At the DFT-r2SCAN level, Zn15Mg3Ge2F40 in P1 shows a formation energy from the elements of -2.70 eV per atom.
According to DFT-HSE06, PbCd2S3 in Pmn21 has a calculated minimum direct band gap of 2.66 eV.
At the r2SCAN+rVV10 level, In9Mg in P-6m2 shows a density of 6.94 g/cc, an E_hull (compound itself excluded from the hull) of 33 meV per atom, a crystal binding energy relative to isolated atoms of 2.56 eV per atom and a DOS at the Fermi level of 0.43 per eV per atom.
According to DFT-r2SCAN, the (13-1) surface plane of HfCu2O3 in Cm has a surface energy of 0.90 J/m2.
According to r2SCAN, against HSE06's band edges, an oxygen-site vacancy in TiAc2O5 in Pna2_1 has an E_C − E_D of the O vacancy of 0.87 eV, an acceptor level above the VBM of 5.00 eV and a depth of the defect's deepest level from the nearer band edge of 0.88 eV.
According to DFT-HSE06, CuKO in Cmcm has an average volume per atom of 22.0 Å³/atom. When CuKO (I-4m2) is measured, the volume is 19.82 Å³/atom (diffraction).
At the HSEsol level, Sn16OTe15 in Im-3m shows a formation energy from the elements of -0.25 eV per atom.
At the DFT-r2SCAN level, the (211) surface plane of SnCd3 in Pm-3m shows a surface energy of 0.39 J/m2.
According to DFT-r2SCAN, the (201) surface plane of NbZr2Si2 in P4/mbm has a work function of 4.14 eV.
At the DFT-r2SCAN level, the (100) surface plane of L12 AlCu3 shows a surface energy of 1.77 J/m2.
At the DFT-HSE06 level, Sn2Mg2As3P in C2 shows a calculated minimum direct band gap of 1.49 eV and a calculated E_g^SOC of 1.42 eV.
At the DFT-r2SCAN level, TeSO6 in C2/m shows a formation energy from the elements of -1.02 eV per atom.
At the DFT-r2SCAN level, K2Hf(AsO4)2 in P-3 shows an average volume per atom of 17.1 Å³/atom.
According to DFT-r2SCAN, the (310) surface plane of ZnIr5Mg2B2 in P4/mbm has a surface energy of 2.17 J/m2.
At the r2SCAN+rVV10 level, PdSe2O5 in C2/c shows a bulk modulus K of 28 GPa.
At the DFT-r2SCAN level, CdTl4O3 in R-3m (elements: metals) shows a formation energy E_f of the most favorable swap defect between two different elements of 1.72 eV.
According to DFT-r2SCAN, PdFeP in P-62m has a formation energy from the elements of -0.39 eV per atom.
At the r2SCAN+U level, MnCoO4 in C2/c shows an average volume per atom of 10.6 Å³/atom.
According to DFT-r2SCAN, the (0001) surface plane of Sn4Pt6Pd2Sc3 in R-3m has a surface energy of 1.07 J/m2.
At the DFT-r2SCAN level, a neutral oxygen-site vacancy in ZnMgO2 in Pmc2_1 shows a vacancy-induced Δμ_tot of 0.00 μB.
According to r2SCAN+rVV10, Ca2In2AlAs3Te in P63mc has a calculated electronic band gap of 0.77 eV.
According to HSE06 with spin-orbit coupling, zinc-blende BePo has a calculated electronic band gap of 1.36 eV.
At the DFT-r2SCAN level, Ta4AuBi10LaO28 in P1 shows a net spin moment of 0.00 μB/atom.
At the DFT-r2SCAN level, CrPbO4 in I4_1/amd shows a density of 5.72 g/cc, an E_hull (compound itself excluded from the hull) of 9 meV per atom and a crystal binding energy relative to isolated atoms of 4.70 eV per atom. Experimentally, CrPbO4 (P21/c) has a cohesive energy of 2519.2 kJ/mol (standard enthalpy of atomisation at 298 K). Experimentally, CrPbO4 (monoclinic, P21/c) has a density of 6.12 g/cm³ (288 K).
At the DFT-r2SCAN level, Na2SO4 in Fddd shows a density of 2.73 g/cc, an E_hull (compound itself excluded from the hull) of 8 meV per atom and a crystal binding energy relative to isolated atoms of 4.30 eV per atom. In experiments on Na2SO4 (thenardite, Fddd), the density is 2.7 g/cm³ (specific gravity).
According to DFT-r2SCAN, HgHo4S2 in Cmcm has a G-modulus of 39 GPa and an E-modulus of 102 GPa.
At the DFT-HSE06 level, AlOF in Pnma shows a calculated electronic band gap of 7.54 eV.
At the DFT-r2SCAN level, TiSrF6 in Fm-3m shows a formation energy from the elements of -3.93 eV per atom.
At the DD-RSH-CAM level, Al2Si2O7 in Pnma shows a calculated electronic band gap of 10.13 eV.
According to DFT-r2SCAN, Zr5TaNi6 in Amm2 has a net spin moment of 0.00 μB/atom.
At the DFT-HSE06 level, Nb4KrF22 in P-1 shows a calculated minimum direct band gap of 5.60 eV.
According to r2SCAN+rVV10, Au in R-3m has a mean surface energy of the equilibrium morphology of 1.05 J/m2, a surface area fraction of the dominant form on the equilibrium crystal shape of 24 %, an ECS flatness of 1.31, an elongation ratio of the Wulff shape of 1, a particle sphericity from the Wulff construction of 0.92 and a formation energy of a 5 nm nanoparticle of 0.231 eV per atom. Experimentally, Au (Fm-3m) has a mean surface energy of 1.41 J/m² (at melting point, in vacuum, zero creep).